1. Be4Si3CN8 in C2: r²SCAN calculated E<sub>gap</sub> 3.98 eV
2. V3Zn6Al2Ga in C2/m, at 4 GPa: HISS calculated E<sub>gap</sub> 0.00 eV
3. orthorhombic SrInAlTeSe<sub>3</sub> in Aem2, orthorhombic: HSE06 calculated E<sub>gap</sub> 2.13 eV
4. orthorhombic Au<sub>2</sub>MgSiS<sub>4</sub> in Pmn2<sub>1</sub>, orthorhombic: HSE06 calculated E<sub>gap</sub> 2.78 eV
5. orthorhombic BeHF in I2<sub>1</sub>2<sub>1</sub>2<sub>1</sub>, orthorhombic: HSE06 calculated E<sub>gap</sub> 7.63 eV
6. tetragonal scandium monosilicate (Sc<sub>2</sub>SiO<sub>5</sub>) in I4<sub>1</sub>/amd, tetragonal: mBEEF calculated E<sub>gap</sub> 3.34 eV
7. orthorhombic HfSiGe<sub>2</sub>O<sub>8</sub> in Cmmm, orthorhombic: LDA calculated E<sub>gap</sub> 2.32 eV
8. α′-digallium trisulfide in Cc, monoclinic: LDA calculated E<sub>gap</sub> 1.61 eV [measured: band gap 2.8 eV]
9. trigonal ordered Mg<sub>0.25</sub>Zn<sub>0.75</sub>Te in P3m1, trigonal: evGW0@r²SCAN calculated E<sub>gap</sub> 2.71 eV [measured: Mg0.25Zn0.75Te (alloy, F-43m): band gap 2.4 eV (UV-vis-NIR transmittance)]
10. trigonal In<sub>2</sub>GaAs<sub>2</sub>Sb in P3m1, trigonal, uniaxial strain ∥ [0001]: +1.6%: optB86b-vdW calculated E<sub>gap</sub> 0.00 eV
11. trigonal Hf<sub>2</sub>CN<sub>4</sub> in P-3m1, trigonal, uniaxial strain ∥ [0001]: -1%: DD-PBE0 calculated E<sub>gap</sub> 3.60 eV
12. tetragonal Mn<sub>2</sub>OSe in I-42d, tetragonal, lattice parameters set to Zn<sub>2</sub>OSe values: HSE06 (remark: doubtful) calculated E<sub>gap</sub> 1.19 eV
13. cubic LaCu<sub>4</sub>In in F-43m, cubic, under biaxial strain of +2% in the (001) plane: LDA calculated E<sub>gap</sub> 0.00 eV
14. Be3CdS2Se2 in R3m, on the lattice of Be3ZnS2Se2: HSE06 calculated E<sub>gap</sub> 1.94 eV
15. rhombohedral ordered Mg<sub>0.4</sub>Cd<sub>0.6</sub>Se<sub>0.2</sub>Te<sub>0.8</sub> in R3m, rhombohedral, (10-10) biaxial strain, ε<sub>∥</sub> = +2.4%, ε<sub>⊥</sub> = 0: BLYP calculated E<sub>gap</sub> 0.46 eV
16. InGa2AlP4 in I-4: DD-RSH-CAM calculated E<sub>gap</sub> 2.36 eV